Simulation summary

## α-MoTe$_2$, ε$_{biax}$ = -1% in the (0001) plane
PBEsol on HSE06 bands + SOC results
hole mobility at 300 K (mean over directions): 173.5 cm²/(V s)
hole mobility at 300 K (in the strained plane, on average): 212.9 cm²/(V s)
hole mobility at 300 K (normal to the strained plane): 94.72 cm²/(V s)

## SrPt3Ga4 [P4/mmm]
N12 results
calculated band gap: 0.0 eV

## MgZn$_4$O$_5$ [I$\bar{4}$, no. 82]
r2SCAN+D3(BJ)-ATM results
energy of formation: -1.9 eV per atom

## Ta$_2$PdSb$_3$ [P$\bar{4}$m2, no. 115], at the lattice parameters of Zr$_2$PdSb$_3$
SCAN results
density of states within about 0.2 eV of the Fermi level: 0.688 states/eV per atom

## LiBaBO$_3$ [C2/m, no. 12]
r2SCAN meta-GGA results
energy of formation: -2.8 eV per atom

## CoCuAl [I4mm, no. 107]
r2SCAN meta-GGA results
density of states within about 0.2 eV of the Fermi level: 0.436 states/eV per atom
mean Fermi velocity: 4.309 10⁵ m/s
Drude plasma energy (mean over directions): 4.603 eV
Drude plasma energy (in the basal plane): 4.418 eV
Drude plasma energy (along c): 4.952 eV
resistivity times mean free path, ρλ (mean over directions): 11.62 10⁻¹⁶ Ω m²

## ReRhCoSi [F$\bar{4}$3m, no. 216]
PBEsol+SOC results
density of states within about 0.2 eV of the Fermi level: 1.580 states/eV per atom
largest spin moment on one atom: 1.092 μB
largest orbital moment on one atom, in size: 0.103 μB

## CuP$_2$ [P2$_1$/c, no. 14]
DFT (PBEsol) results
volume: 16 Å³ per atom
experiment: volume 16.14 Å³/atom (diffraction)